DFT results

crystal	symmetry	case	theory	remark	volume per atom [Å³ per atom]	experiment
N-niobium pentoxide	#12	(001) in-plane biaxial strain of -2.4%	DFT-PBEsol	doubtful: the cell isn't fully relaxed	13.5	unstrained Nb2O5 (C2/c): volume = 11.91 Å³/atom (diffraction)
Ti2Cr	I4/mmm	+1.5% biaxial strain in the (001) plane	SCAN	-	15.1	-
BaAl<sub>2</sub>ZrO<sub>6</sub>	#123	-	rigid-ion Morse (force field)	-	10.6	-
Mg<sub>2</sub>TiVIr<sub>2</sub>Zn<sub>2</sub>	#115	-	SOGGA	-	14.4	-
Co3Ga2Al	P4/mmm	-	DFT (r2SCAN)	-	11.4	-
RhSnTe	#14	pressurized to 1.5 GPa	hybrid DFT (HSE06)	-	21.8	-
Sr<sub>3</sub>Tl	#123	-	DFT (LDA)	doubtful: it relaxed to a cell whose proportions differ from the given one's by over 8%	38.8	-
Cu<sub>7</sub>PtIn	#44	-	MACE-MPA-0 (machine-learned potential)	-	13.5	-
CuAuBi2Te6	Cm	+0.8% uniaxial strain along [001]	DFT (r2SCAN)	-	33.6	-
Ge<sub>2</sub>BiSc<sub>3</sub>Te<sub>8</sub>	#6	uniaxial strain ∥ [010]: +1%	rev-vdW-DF2	-	30.1	-
V2Rh2In	I4/mmm	-	DFT (LDA)	-	14.1	-
Ti2N2S	Cmc21	-1% uniaxial strain along [001]	DFT (r2SCAN)	-	17.9	-
TiTaNb<sub>2</sub>W<sub>4</sub>	#12	-	DFT-PBEsol	-	16.2	-
Ni<sub>2</sub>PdCuSn<sub>4</sub>	#164	-	DFT-PBEsol	-	17.8	-
Au2CdGeS4	Pmn21	+1.6% biaxial strain in the (100) plane	PET-OMat-S (machine-learned potential)	-	25.8	-
In<sub>4</sub>NSb<sub>3</sub>	#160	pressurized to 3 GPa	MACE-MPA-0 (machine-learned potential)	-	28.8	-
CuBiO<sub>2</sub>	#11	(001) in-plane biaxial strain of -2.25%	DFT-PBEsol	-	15.6	-
TiCu<sub>3</sub>Al<sub>2</sub>	#194	-	EAM (force field)	doubtful: it relaxed to a cell whose proportions differ from the given one's by over 8%	14.7	-
MnRu<sub>8</sub>Pt<sub>2</sub>Pd	#38	-	DFT (r2SCAN)	not the ground state	13.9	-
Li<sub>2</sub>CuSbS<sub>4</sub>	#7	-	DFT (r2SCAN)	-	21.0	-
FeTi<sub>2</sub>Si<sub>2</sub>	#127	(100) in-plane biaxial strain of +1.5%	DFT-PBEsol	-	13.8	-
SC16 gallium arsenide	-	(001) in-plane biaxial strain of +1.6%	r2SCAN+D3(BJ)-ATM	-	21.3	unstrained GaAs (F-43m): volume = 22.59 Å³/atom (diffraction)
TiW<sub>2</sub>CrCo<sub>8</sub>	#156	-	MACE-MPA-0 (machine-learned potential)	-	12.0	-
calcite-type indium borate	#167	uniaxial strain ∥ [1-100]: -1%	DFT (r2SCAN)	-	10.5	unstrained InBO3 (R-3c): volume = 10.36 Å³/atom (296 K, diffraction)